DFT results

| Compound | Space group | Case | Method | Remark | Result | experiment |
|---|---|---|---|---|---|---|
| Br6 Cs2 Hg1 Pt1 (100) surface | I4/mmm, tetragonal | 3.9 Å slab | HSE12 | - | theoretical electronic band gap 2.75 eV | - |
| tetragonal zircon BiVO4 | - | cadmium-for-vanadium substitution, substitution level 1/6 | WC | doubtful: it includes the strain energy of another functional's geometry | ΔE_sub 10.56 eV | - |
| Pd | Fm-3m | (111) surface, 4.5 Å film | optB88-vdW | - | density of states within about 0.2 eV of the Fermi energy 2.576 states/eV per atom | - |
| Fe5Sn | P-3m1 | - | DFT-PBEsol | - | density of states within about 0.4 eV of the Fermi energy 0.790 states/eV per atom; spin polarisation near the Fermi level -20.51 %; largest single-site spin moment (m_max) 2.473 Bohr magnetons | - |
| monoclinic Cu2SiS3 | Cc | Ga substituting for Si, 1 in 6 | DFT-HSE06 | - | ΔE_sub 0.37 eV | - |
| In1 Nb5 (101) surface | P4/mmm, tetragonal | 9.6 Å slab | HISS | doubtful: it includes the strain energy of another functional's geometry | surface formation energy 2.35 J/m2 | - |
| Rh3Pb2S2 | R-3m | - | DFT-r2SCAN | - | a 5.751 Å; c-axis length 13.94 Å | a = 5.704 Å (rhombohedral) |
| Ag1 Al1 O4 Zn2 | I-42m, tetragonal | germanium-for-aluminum substitution, substitution level 1/4 | DFT (LDA) | - | theoretical energy gap between occupied and unoccupied states 0.000 eV | - |
| Ge6 Mo2 W1 (010) surface | Immm, orthorhombic | 4.1 Å slab | DFT-PBEsol | - | surface formation energy 1.69 J/m2 | - |
| As1 B3 N2 | R32, rhombohedral | - | r2SCAN+D3(BJ) | - | a 4.412 Å; c-axis length 28.31 Å | - |
| Cl2 Li1 O4 Sb3 (110) surface | Amm2, orthorhombic | 7.5 Å slab | HISS | - | theoretical electronic band gap 4.15 eV | - |
| 2H-TaSe2 | P63/mmc, hexagonal | iodine-for-selenium substitution, substitution level 1/16 | OFR2 | doubtful: the cells may differ in a second way, such as a distortion that only some of them made, so their differences needn't come from the stated change | density of states within about 0.4 eV of the Fermi energy 0.522 states/eV per atom | - |
| NbSn2 | I4/mmm | (001) surface, 18.5 Å film | HSEsol | - | theoretical electronic band gap 0.00 eV | bulk NbSn2 (Fddd): band gap 0 eV (a metal, no gap) |
| Ni1 Se1 | P-3m1, trigonal | - | PBEsol+DMFT | - | maximum PM-phase persistent d-shell moment 0.109 Bohr magnetons; largest instantaneous d-electron local moment 1.074 Bohr magnetons; ratio of the quasiparticle effective mass to the band mass 1.341 | - |
| Ag2 Ba1 Ga1 Ge1 | - | slab cut parallel to the (100) plane, ~9 Å thick, indexed on the ordered crystal's axes, outermost Ag replaced by Au | AM05 | doubtful | density of states within about 0.2 eV of the Fermi energy 0.532 states/eV per atom | - |
| Ni2 Rh3 | I4/mmm, tetragonal | neutral rhodium vacancy (next to 4 Ni and 8 Rh), 25-atom host supercell | DFT-HSE06 | doubtful: the cells may be in different spin or electronic states, so their differences needn't come from the stated change | density of states within about 0.4 eV of the Fermi energy 0.954 states/eV per atom | - |
| Ba1 Ca1 Zn1 | C2/m, monoclinic | - | DFT-PBEsol | - | volume per atom 36.6 Å³ per atom | - |
| Ag3 Au5 Ca2 P4 | Pm, monoclinic | - | MS-B86bl | - | density of states within about 0.4 eV of the Fermi energy 0.187 states/eV per atom | - |
| quadruple perovskite CaCu3Mn4O12 | Im-3, cubic | iron-for-manganese substitution, Fe doping level: 12.5% | LC-ωPBE | doubtful | theoretical widest band gap in the vicinity of the Fermi level 1.397 eV; theoretical energy gap between occupied and unoccupied states 0.000 eV; net spin magnetization integrated over the cell 19 Bohr magnetons; largest single-site spin moment (m_max) 3.719 Bohr magnetons | - |
| Ni2 Rh1 Te6 (10-10) surface | P-31m, trigonal | 5.8 Å slab | DFT-PBEsol | - | density of states within about 0.2 eV of the Fermi energy 0.862 states/eV per atom | - |
| Nb6Si5 | C2/c | neutral Si vacancy (next to 8 Nb and 2 Si), 44-atom cell | BEEF-vdW | - | density of states within about 0.4 eV of the Fermi energy 0.565 states/eV per atom | - |
| Cd1 Mg1 O3 Zn1 | P-4m2, tetragonal | nitrogen-for-oxygen substitution (next to 2 Cd and 2 Zn), substitution level 1/24 | DFT-HSE06 | doubtful: the run may have ended in a false, metastable or unconverged electronic or spin state | theoretical widest band gap in the vicinity of the Fermi level 0.496 eV; theoretical energy gap between occupied and unoccupied states 0.000 eV; largest single-site spin moment (m_max) 0.637 Bohr magnetons | - |
| In1 Ni2 Pu2 (100) surface | P4/mbm, tetragonal | 3.5 Å slab | DFT-PBEsol | not the ground state | net spin moment 2.27 Bohr magnetons per atom | - |
| Ag2 Br6 Ru1 | R-3, rhombohedral | 2D form, 1 ML | HSE06+D3(BJ) | - | net spin moment 0.22 Bohr magnetons per atom | - |
| Ga2AlAs3 | P31m | (10-10) surface, 18.0 Å film | r2SCAN+rVV10 | - | IP 5.26 eV | - |
| HfPo | P63/mmc | (10-10) surface, 6.4 Å film | DFT-HSE06 | - | theoretical electronic band gap 0.40 eV | - |
| C1 S2 Se3 Y6 | C2/m, monoclinic | - | DFT-r2SCAN | - | density of states within about 0.4 eV of the Fermi energy 0.341 states/eV per atom | - |
| ScVO3 | Pnma | (001) surface, 10.0 Å film | DFT-r2SCAN | - | theoretical electronic band gap 0.00 eV | - |
| Cd1 O2 Sn1 | Pmm2, orthorhombic | neutral cadmium-on-tin antisite (site 1 of 2), 24-atom host supercell | HSE06+D3(BJ) | - | theoretical widest band gap in the vicinity of the Fermi level 0.769 eV | - |
| Be1 S1 Se3 Zn3 | R3m, rhombohedral | - | DFT-r2SCAN | - | polycrystalline transverse sound velocity 2.748 km/s; elastic-constant Debye temperature TD 333.5 K | - |
| Ag2 O2 Pd1 (110) surface | C2/m, monoclinic | 11.3 Å slab | DFT (LDA) | - | IP 5.75 eV | - |
| Ga1 I4 Na3 (100) surface | I4/mmm, tetragonal | 12.8 Å slab | WC | doubtful: it includes the strain energy of another functional's geometry | surface formation energy 0.14 J/m2 | - |